{"formula": "Tm2Au5", "sg": "C2/m", "xc": "PBE", "modulus of rigidity (G) [GPa]": 31.5, "E [GPa]": 86}
{"formula": "Ac3NS3", "sg": "C2/m", "xc": "r²SCAN", "formation energy [eV atom⁻¹]": -2.19}
{"formula": "Si3P5H7", "sg": "P1", "xc": "HSE06", "computed bandgap energy [eV]": 3.73}
{"formula": "K2Mn3S4", "sg": "P2/c", "xc": "r2SCAN+rVV10", "formation energy [eV atom⁻¹]": -1.30}
{"formula": "rutile-type palladium(II) fluoride", "sg": "P4_2/mnm", "case": "transition: Néel", "xc": "r2SCAN linear response", "linear-response Curie–Weiss temperature Θ_CW [K]": -413, "energy width of the spin-wave dispersion from a linear-response (LR) calculation [meV]": 124, "spin-wave speed c from linear-response exchange parameters [km/s]": 47.6}
{"formula": "Pd2TiIn", "sg": "Fm-3m", "xc": "r²SCAN", "magnetic moment per atom [μB/atom]": 0.00}
{"formula": "ordered Hf0.5Ti0.5O2", "sg": "I4_1/amd", "xc": "r²SCAN", "average volume per atom [Å³ per atom]": 12.1}
{"formula": "cobalt(II) bromide", "sg": "P-3m1", "xc": "r2SCAN+U+rVV10", "ρ_calc [g/cc]": 4.90, "formation energy ΔE_cp relative to the most competing phases [meV per atom]": -375, "experiment": "density = 4.91 g/cm³ (hexagonal, 298 K)"}
{"formula": "LaAuPb", "sg": "P63mc", "xc": "r²SCAN", "ε_d of occupied Au states [eV]": -5.08}
{"formula": "ordered LiBr0.75Cl0.25", "sg": "R-3m", "xc": "r2SCANh", "formation energy [eV atom⁻¹]": -1.84}
{"formula": "V2MoB6", "sg": "P6/mmm", "xc": "PBE", "magnetic moment per atom [μB/atom]": 0.00}
{"formula": "Li4OsIr", "sg": "P63/mmc", "xc": "r²SCAN", "ρ_calc [g/cc]": 7.85, "cohesive energy per atom [eV atom⁻¹]": 3.60, "electronic density of states at the Fermi level N(E_F) [per eV per atom]": 0.54}
{"formula": "YNMO", "sg": "P2_1/c", "xc": "r2SCAN+U+rVV10", "maximum magnetic moment on an individual atom [Bohr magnetons]": 2.70, "magnetic polarization J [T]": 0.54, "magnetic energy difference ΔE = E_other − E_FM (lowest-energy other order) [meV per magnetic atom]": 13, "experiment": "ordered moment = 3.12 μB (for Mn, 10 K, neutron powder diffraction), saturation moment per atom = 0.497 μB (polycrystal, 5 K, magnetization up to 5 T)"}
{"formula": "Gd2MgSeS3", "sg": "R-3m", "xc": "r²SCAN", "maximum magnetic moment on an individual atom [Bohr magnetons]": 6.97, "magnetic polarization J [T]": 0.00, "magnetic energy difference ΔE = E_other − E_FM (lowest-energy other order) [meV per magnetic atom]": -2}
{"formula": "CaNi2Zn3", "sg": "P6/mmm", "xc": "r²SCAN", "average volume per atom [Å³ per atom]": 15.4}
{"formula": "NaB2AsO6", "sg": "C2/c", "xc": "r²SCAN", "magnetic moment per atom [μB/atom]": 0.00}
{"formula": "Na2CrF4", "sg": "P2_1/c", "xc": "r2SCAN+U", "remark": "the magnetic order is undecided", "maximum magnetic moment on an individual atom [Bohr magnetons]": 3.09, "magnetic polarization J [T]": 0.53, "magnetic energy difference ΔE = E_other − E_FM (lowest-energy other order) [meV per magnetic atom]": 0.0}
{"formula": "BaEr2CoO5", "sg": "Immm", "xc": "PBEsol+DMFT at 600 K, paramagnetic", "remark": "4f moments left out; 4f levels left out", "largest equal-time local moment ⟨m_z²⟩^(1/2) from dynamical mean-field theory (DMFT) [Bohr magnetons]": 2.86, "largest PM-state long-lived site magnetic moment along one axis calculated with DMFT [Bohr magnetons]": 2.8, "DMFT band gap in the paramagnetic phase [eV]": 2.1}
{"formula": "Ni2VSe4", "sg": "Cm", "xc": "r²SCAN", "magnetic moment per atom [μB/atom]": 0.20}
{"formula": "CsHSO3", "sg": "R3m", "xc": "PBE", "magnetic moment per atom [μB/atom]": 0.00}
{"formula": "TiCCl4F4", "sg": "P-1", "xc": "r2SCAN+D4", "magnetic moment per atom [μB/atom]": 0.00}
{"formula": "CaNpNi8B2", "sg": "P6/mmm", "xc": "r²SCAN", "magnetic moment per atom [μB/atom]": 0.02}
{"formula": "Cu(OH)F", "sg": "P21/c", "xc": "r²SCAN", "formation energy [eV atom⁻¹]": -1.31}
{"formula": "Na2TlBi", "sg": "Fm-3m", "xc": "r²SCAN", "incompressibility [GPa]": 25}
{"formula": "Gd3Yb3Tl2N", "sg": "R3m", "xc": "r²SCAN", "magnetic moment per atom [μB/atom]": 0.00}
{"formula": "potassium manganese chloride", "sg": "Pnma", "xc": "r2SCAN+U+rVV10", "modulus of rigidity (G) [GPa]": 16, "E [GPa]": 42}
{"formula": "ReOs3", "sg": "P6_3/mmc", "xc": "PBE", "average volume per atom [Å³ per atom]": 14.4}
{"formula": "zinc silicate-II", "xc": "r²SCAN", "ρ_calc [g/cc]": 4.67, "formation energy ΔE_cp relative to the most competing phases [meV per atom]": 15, "cohesive energy per atom [eV atom⁻¹]": 4.96, "experiment": "Zn2SiO4 (willemite, R-3): density = 4 g/cm³ (specific gravity of mineral)"}
{"formula": "Y(HCO2)3", "sg": "R3m", "xc": "r²SCAN", "ρ_calc [g/cc]": 3.03, "formation energy ΔE_cp relative to the most competing phases [meV per atom]": 123, "cohesive energy per atom [eV atom⁻¹]": 5.47}
{"formula": "zinc cyanide", "sg": "P4_2nm", "xc": "HSE06", "formation energy [eV atom⁻¹]": 0.20, "experiment": "Zn(CN)2 (phase not stated): formation enthalpy = 22.9 kcal/mol, or 0.199 eV/atom (single crystal, 298.15 K)"}
{"formula": "RbCuI2", "sg": "I-4m2", "xc": "HSE06", "computed bandgap energy [eV]": 3.15}
{"formula": "ThZrCl8", "sg": "I-4m2", "xc": "r2SCAN+rVV10", "formation energy [eV atom⁻¹]": -2.32}